Simulation summary

[r²SCAN] AgCuIn₆ (space group C2/m), (110) surface, film 3.9 angstroms in thickness: vacuum work function = 4.26 eV
[PBEsol] HfSnO₄ (space group I4₁md), O-site N (N_O) (next to 2 Hf and 1 Sn), with 6.25% nitrogen: unit cell dimension a = 6.814 Å, unit-cell edge length c = 6.431 Å, average distance from the dopant site to its 3 nearest neighbors = 2.123 Å, lattice volume change on a per-atom basis = 1.005 %
[PBEsol] ordered MnSi₀.₅Ge₀.₅ (space group P2₁), (100) surface, film 4.6 angstroms in thickness: specific surface energy = 1.87 J m⁻²
[PBEsol] monoclinic NaOH (space group P21/m), (110) surface, 9.4 Å film: specific surface energy = 0.17 J m⁻²
[PBEsol] Hf₂ZrTiO₈ (space group I4̄): total (electronic + ionic) dielectric constant = 41.7
[optB88-vdW] rutile-type silica, (100) surface, film 10.6 angstroms in thickness: specific surface energy = 1.61 J m⁻²; vs measured: SiO2 (phase not stated): mean surface energy = 0.287 J/m²
[PBEsol] LiInO2 (space group R-3m), (11-20) surface, 4.8 Å film: avg. NN distance r_NN = 2.009 Å, slab thickness between the outermost nuclei = 3.061 Å, minimum interatomic distance = 1.926 Å
[PBEsol] Y₄O₄TeSe (space group Cmmm): mass per unit volume = 5.802 g/cm3, avg. NN distance r_NN = 2.437 Å, unit cell dimension a = 5.433 Å, b lattice parameter = 12.14 Å, unit-cell edge length c = 5.433 Å, average distance from Te to its 22 nearest neighbors = 3.594 Å
[PBEsol] Ca₂PtZn (space group Amm2), (010) surface, film 8.5 angstroms in thickness: computed band gap E_g = 0.00 eV
[PBE+D3(BJ)] TaMoSSe3 (space group P3m1), neutral H interstitial, 24-atom cell: DOS near E_F (about ±0.4 eV) = 0.265 states/eV per atom
[LDA] ordered Mg₀.₅Zn₀.₅Se (space group R3m), (112̄0) surface, film 4.1 angstroms in thickness: VBM depth below vacuum = 6.25 eV
[PBEsol] α-arsenic telluride (space group C2/m), (100) surface, film 7.0 angstroms in thickness (remark: doubtful: it includes the strain energy of another functional's geometry): specific surface energy = 0.10 J m⁻²
[PBE] BaSrMn2O6 (space group P63/mmc) (remark: not the ground state): mean atomic volume = 12.7 Å³/atom
[LDA] ZrN (space group P63/mmc): unit cell dimension a = 3.133 Å, unit-cell edge length c = 5.388 Å, mass per unit volume = 7.628 g/cm3, avg. NN distance r_NN = 2.256 Å, minimum interatomic distance = 2.256 Å; vs measured: ZrN (Fm-3m): density = 7.37 g/cm³
[PBEsol] L12 LaTl3 (space group Pm-3m), Hg substituting for Tl, 1 in 24: DOS near E_F (about ±0.4 eV) = 0.444 states/eV per atom
[PBEsol] Hf₃As₂S₃ (space group P6̄2m): DOS near E_F (about ±0.4 eV) = 0.183 states/eV per atom
[PBEsol] GaInAsBi (space group P3m1), (112̄0) surface, film 6.5 angstroms in thickness: computed minimum direct energy gap = 0.898 eV
[PBEsol] PdSeS (space group Pca2₁), (100) surface, film 8.5 angstroms in thickness: specific surface energy = 0.70 J m⁻²
[PBEsol] ordered Mg₀.₂Hg₀.₈Te (space group I4̄m2), (100) surface, film 4.6 angstroms in thickness: avg. NN distance r_NN = 2.746 Å, slab thickness between the outermost nuclei = 3.337 Å, minimum interatomic distance = 2.733 Å
[PET-MAD-S 1.6 (machine-learned potential)] δ′-dititanium nitride: mean atomic volume = 12.6 Å³/atom; vs measured: volume = 12.58 Å³/atom (diffraction)
[PBE] BaPbZr₂O₆ (space group Pmm2), neutral O monovacancy (V_O) (2-fold site), 30-atom simulation cell: computed largest spacing between adjacent energy levels near the Fermi level = 1.383 eV, computed HOMO-LUMO gap = 0.883 eV
[r²SCAN] LaPd₂Sb₂ (space group P4/nmm), (100) surface, film 6.9 angstroms in thickness (remark: doubtful: it includes the strain energy of another functional's geometry): specific surface energy = 0.79 J m⁻²
[LDA] ScV4N5 (space group P4/mmm), neutral V vacancy, 30-atom cell, from the pure elements (remark: doubtful: it includes the strain energy of another functional's geometry): E_f = 3.85 eV
[LDA] fcc silver: DOS near E_F (about ±0.4 eV) = 0.292 states/eV per atom